Calculations on monoclinic La4S2TeSeH4 in C2/m, monoclinic ((010) plane strained biaxially by -0.75%) with DSH+SOC yield a theoretical energy gap of 2.83 eV. Calculations on TiNbMoZn in P4mm (-3% uniaxial strain along [001], other dimensions held) with HSE06 yield a theoretical energy gap of 0.00 eV. Measurements on SnS0.75Se0.25 (alloy, orthorhombic, Pnma) find a smallest direct gap of 1.2 eV (film, UV-Vis transmission). Calculations on tetragonal Sn4S3Se in I4/mmm, tetragonal with r²SCAN+SOC (remark: doubtful: the gap is so narrow that the bands may be crossed or inverted) yield a theoretical energy gap of 0.11 eV. Calculations on rhombohedral In5AlSb6 in R3, rhombohedral with r2SCAN yield a theoretical energy gap of 0.35 eV. With SCAN, we obtain for KBiW2O8 in I-4 a theoretical energy gap of 3.44 eV. Calculations on Ru2Cu in I4/mmm with HISS yield a theoretical energy gap of 0.00 eV. When unstrained V2AlC (MAX phase, P63/mmc) is measured, the band gap is 0 eV (a metal, no gap). With HSE06, we obtain for 211 MAX phase V2AlC ((10-10) plane strained biaxially by -0.5%) a theoretical energy gap of 0.00 eV. Calculations on tetragonal LiCd2AlSe4 in I-4, tetragonal (P = 2 GPa) with HSE06 yield a theoretical energy gap of 2.79 eV. With HSE06, we obtain for rhombohedral SrMgS2O8 in R-3, rhombohedral a theoretical energy gap of 8.22 eV. Calculations on rhombohedral GaAlSb2 in R3m, rhombohedral with PBEsol yield a theoretical energy gap of 0.28 eV. With HSE12s, we obtain for cubic Ag7Sn in Fm-3m, cubic a theoretical energy gap of 0.00 eV. Calculations on orthorhombic MoCu3 in Pmmn, orthorhombic (with the lattice vectors of MoNi3) with HSE06 yield a theoretical energy gap of 0.00 eV. With LDA, we obtain for monoclinic InCl2Br in C2/m, monoclinic (sheared by +4.5% between the [010] and [001] axes) a theoretical energy gap of 2.88 eV. Calculations on NbTiMo4 in Cmm2 with r2SCAN yield a theoretical energy gap of 0.00 eV. With DD-r²SCANH+SOC, we obtain for monoclinic CsNaK4I6 in C2/m, monoclinic a theoretical energy gap of 6.04 eV. Calculations on Cs2OsZnC6N6 in Fm-3m with HSE06 yield a theoretical energy gap of 5.43 eV. With M06-SX, we obtain for trigonal W2Se3Te in P3m1, trigonal ((0001) plane strained biaxially by -3%) a theoretical energy gap of 1.57 eV. With HSE06, we obtain for tetragonal SrLa2Ag in P4mm, tetragonal a theoretical energy gap of 0.00 eV. Calculations on rhombohedral BaNiCl6 in R-3m, rhombohedral with HSE06 yield a theoretical energy gap of 1.39 eV. With HSE06, we obtain for tetragonal Si3Ge2Sn in I-4m2, tetragonal ([001] axis strained uniaxially by -2.4%) a theoretical energy gap of 0.65 eV. With LDA, we obtain for rhombohedral NaAg2BiCl6 in R3, rhombohedral a theoretical energy gap of 2.33 eV. With LDA, we obtain for rhombohedral MgTl2Se4 in R-3m, rhombohedral a theoretical energy gap of 0.00 eV. With HSE06, we obtain for orthorhombic Ca3ZnO4 in Cmmm, orthorhombic a theoretical energy gap of 4.54 eV. With PBEsol, we obtain for SrLa2ZrO6 in R3 a theoretical energy gap of 4.13 eV. Measurements on RbCl (rocksalt, Fm-3m) find a band gap of 8.2 eV (80 K, direct, Γ15(3/2)-Γ1 interband threshold, optical absorption). With BLYP, we obtain for rhombohedral RbCl in R3m, rhombohedral a theoretical energy gap of 4.58 eV. With HSE06, we obtain for tetragonal La5Ag in P4/mmm, tetragonal ((110) plane strained biaxially by +2%) a theoretical energy gap of 0.00 eV. With HSE12s, we obtain for Pd4InGaAl4 in C2/m a theoretical energy gap of 0.00 eV. Calculations on monoclinic KInS in P21/m, monoclinic ((001) plane strained biaxially by +1%) with HSE06 yield a theoretical energy gap of 1.37 eV. Calculations on TiV4W in F-43m with HSEsol yield a theoretical energy gap of 0.00 eV. With DD-RSH-CAM, we obtain for triclinic Ag4Zn2Si2Se3S5 in P1, triclinic a theoretical energy gap of 2.60 eV. Calculations on monoclinic CuNiGe3O8 in Cm, monoclinic ((100) plane strained biaxially by -0.75%) with HISS yield a theoretical energy gap of 4.72 eV. Calculations on rhombohedral CsClF6 in R-3, rhombohedral ((0001) plane strained biaxially by +1.6%, remaining dimensions unchanged) with HSE06 yield a theoretical energy gap of 4.60 eV.